DFT results

compound, symmetry, system, functional, remark, result, measured
orthorhombic TiTaW2, Pmmm, "substitutional Hf on the Ta site, sublattice concentration 1/8", DFT-PBEsol, -, "near-Fermi-level density of states (DOS, window half-width ≈ 0.4 eV) 1.061 states/eV per atom", -
monoclinic Zr4Al2SbP, Pm, -, DFT-PBEsol, -, avg. distance from Sb to its 9 NNs 2.890 Å; avg. distance from P to its 9 NNs 2.719 Å, -
(11-20) rhombohedral InGaP2 surface, R-3m, d_slab = 3.7 Å, DFT-r2SCAN, -, "near-Fermi-level density of states (DOS, window half-width ≈ 0.2 eV) 0.142 states/eV per atom", -
monoclinic Al8P7Sb, Cm, -, DFT-PBE, -, harmonic mean of the directional hole effective masses 0.319 m_e, -
(11-20) hexagonal CoAg surface, P-6m2, d_slab = 4.1 Å, DFT-PBE, -, magnetic moment 0.92 Bohr magnetons per atom, -
rhombohedral germanium carbide (GeC), R-3m, "(11-20)-oriented surface, d_slab = 6.5 Å", DFT-r2SCAN, -, calculated band-gap energy 0.00 eV, -
(110) orthorhombic CoNiAl2 surface, Pmm2, d_slab = 4.3 Å, DFT-PBE, -, γ_surf 1.32 J/m^2, -
monoclinic Ta4As3P, C2, -, DFT-r2SCAN, -, a 4.829 Å; lattice parameter b 11.62 Å; length of lattice vector c 4.829 Å, -
(110) calcium acetylide-I surface, I4/mmm, d_slab = 13.5 Å, DFT-r2SCAN, -, γ_surf 0.46 J/m^2, -
orthorhombic titanium monoaluminide (TiAl), Amm2, -, DFT-PBE, -, avg. distance from Al to its 12 NNs 2.853 Å, -
(110) orthorhombic TiVSi4 surface, F222, d_slab = 4.1 Å, DFT-PBE, -, nearest-neighbor distance averaged over all atoms 2.498 Å; separation of the film's two opposite outermost atomic planes 2.370 Å; min. internuclear distance 2.453 Å, -
monoclinic Sb2OTe2, C2/m, -, PBE+D3(BJ), -, a 11.74 Å; lattice parameter b 4.201 Å; length of lattice vector c 11.06 Å, -
(001) monoclinic CoNiSi4 surface, C2/m, d_slab = 6.4 Å, DFT (LDA), -, γ_surf 2.11 J/m^2, -
trigonal NbWS3Se, P3m1, "substitutional Cr on the Nb site, sublattice concentration 1/4", PBE+D3(BJ), -, ΔE_sub 0.93 eV, -
trigonal MgZnO2, P3m1, -, DFT-PBE, -, calculated widest gap in the density of states around EF 1.936 eV; calculated HOMO-LUMO energy gap ΔEHL 1.936 eV, Mg0.5Zn0.5O (alloy): band gap 4.5 eV (film)
norsethite BaMgC2O6, R-3m, -, DFT-r2SCAN, -, V/N 12.1 A^3/atom, volume 12.21 Å³/atom (diffraction)
AlIn3SbAs3, R3m, "neutral Al-on-In antisite, 32-atom cell, from the pure elements", DFT-PBEsol, -, energy of formation -0.31 eV, -
tetragonal SrCu2As2, I4/mmm, "neutral As antisite on the Cu site, 25-atom supercell, referenced to the pure elements", DFT-PBEsol, -, energy of formation 1.44 eV, -
PtCoO2 delafossite, -, "substitutional Cu on the Co site, doped with 14.3% copper", DFT-PBEsol, doubtful, total magnetic moment per cell 1.65 Bohr magnetons, -
3C-SiC, F-43m, "(110) surface, 7.7 Å film, hydrogen-capped", DFT-PBEsol, -, VBM depth below vacuum 5.11 eV, -
Sr2Pt5Cd5, Amm2, "neutral Cd vacancy (next to 2 Cd and 6 Pt), 36-atom cell, from the pure elements", DFT-PBEsol, -, energy of formation 1.06 eV, -
CdCu2, I4/mmm, -, DFT-PBE, -, V/N 14.9 A^3/atom, -
GST-124 (GeSb2Te4), -, "substitutional Bi on the Sb site (site 1 of 2) in a sheet, sublattice concentration 1/8", DFT-r2SCAN, doubtful, VBM depth below vacuum 4.65 eV, -
Mg3Pt2Al, Fd-3m, "Cu substituting for Pt, 1 in 8", DFT-PBE, -, "near-Fermi-level density of states (DOS, window half-width ≈ 0.4 eV) 0.361 states/eV per atom", -